DFT results

Calculations on Hf2Ge (I4/mcm, no. 140) (-3% uniaxial strain along [110]) with r2SCAN meta-GGA yield an energy relative to the unstrained cell of 12.73 meV/atom and a uniaxial stress, positive in tension of -7.129 GPa.

Calculations on SnTeS4 (P2/m, no. 10) with N12 yield a mean electron mass of 0.51 m_e.

With r2SCAN meta-GGA, we obtain for InAl2B2As5 (R3m, no. 160) a lattice constant a of 3.819 Å, a lattice constant c of 48.08 Å, a density of 4.635 g/cm³ and a mean distance to the nearest neighbour of 2.263 Å.

Calculations on NbWTi4Si2C8 (Pm, no. 6) with mBEEF (remark: doubtful: it includes the strain energy of another functional's geometry) yield an energy of formation of -0.07 eV/atom.

With SCAN, we obtain for ZrMoSn2S8 (C2/m, no. 12) a density of states within about 0.4 eV of the Fermi level of 0.429 states/eV per atom.

With r2SCAN+rVV10, we obtain for NiCoSn8 (C222, no. 21) (on the lattice of NiAuSn8) a calculated band gap of 0.00 eV.

Calculations on Ba2AgNiSb2 (P-6m2) with r2SCAN meta-GGA yield a bulk modulus of 49 GPa.

With r2SCAN meta-GGA, we obtain for SrCuSCl (P4/nmm, no. 129) an energy of formation of -1.58 eV/atom.

With LDA+SOC, we obtain for Ta2Mn3Al (P4/mmm, no. 123) (-3.6% biaxial strain in the (110) plane) a net moment of 0.20 μB/atom.

Calculations on Pb5Se4Te (I4/m, no. 87) with GGA-PBEsol yield a volume of 29.4 Å³/atom.

With r2SCAN+D3(BJ), we obtain for Ti3SeTe5 (P3m1) a volume of 26.2 Å³/atom.

With r2SCAN meta-GGA, we obtain for Cr3Au7 (C2/m, no. 12) (remark: not the ground state) a density of 14.96 g/cm³, a mean distance to the nearest neighbour of 2.823 Å, a lattice constant a of 14.76 Å, a lattice constant b of 4.181 Å, a lattice constant c of 5.702 Å and a β of the conventional cell of 104.4 °.

With HSE06 hybrid DFT, we obtain for Hf3TiRh4Ge4 (Pm, no. 6) a volume of 16.0 Å³/atom.

With r2SCAN meta-GGA, we obtain for L12 Fe3Pt (Pm-3m, no. 221) (+1% biaxial strain in the (111) plane, other dimensions held) a net moment of 2.34 μB/atom. Experimentally, unstrained Fe3Pt (Cu3Au type, Pm-3m) has a saturation moment per atom of 2.24 μB (0 K, ordered state).

Calculations on WO2 (Fm-3m) with r2SCAN+D3(BJ) yield a volume of 9.9 Å³/atom. In the lab, WO2 (P21/c) shows a volume of 11.09 Å³/atom (diffraction).

With PET-OMat-S (machine-learned potential), we obtain for TiIrNi2Ge2 (P4mm, no. 99) an energy of formation of -0.37 eV/atom.

With HSE06+BSE, we obtain for C2F6Zn (P21/c, no. 14) (at 2 GPa) a binding energy of the lowest direct exciton of 2.262 eV, an energy of the lowest bright exciton of 5.071 eV and a refractive index at 589 nm with excitons of 1.625.

With SG4, we obtain for Ag3AuS2 (R32, no. 155) a hole mass (harmonic mean over directions) of 0.830 m_e, a shear modulus (Hill average) of 4.19 GPa, a Young's modulus (Hill average) of 12.26 GPa, an elastic constant C11 of 75.12 GPa and an elastic constant C12 of 59.69 GPa.

With BEEF-vdW, we obtain for CaSi4O4 (I41/amd) a volume of 21.9 Å³/atom.

Calculations on Co3Al2Se6 (R3, no. 146) (spins parallel) with v2-sregTM yield a net moment of 0.56 μB/atom.

With DFT-LDA, we obtain for CdZn5S5Se (P3m1) (remark: doubtful: it includes the strain energy of another functional's geometry) an energy of formation of -0.79 eV/atom.

With sX-LDA, we obtain for VBr3 (C2/m, no. 12) (spins ferromagnetic) a calculated band gap of 2.21 eV.

With r2SCAN meta-GGA, we obtain for Ba2YFe3O8 (P4/mmm, no. 123) (-2.25% biaxial strain in the (100) plane) a density of states within about 0.4 eV of the Fermi level of 0.192 states/eV per atom, a spin polarisation near the Fermi level of -46.53 %, a largest spin moment on one atom of 4.023 μB and a mean in-plane stress, positive in tension of -4.578 GPa. Experiment gives unstrained Ba2YFe3O8 (P4/mmm) an ordered moment of 3.8 μB (for Fe, 10 K, neutron diffraction).

With HSE06 hybrid DFT, we obtain for C5As4 (R3c, no. 161) (at 6 GPa) a calculated band gap of 0.00 eV.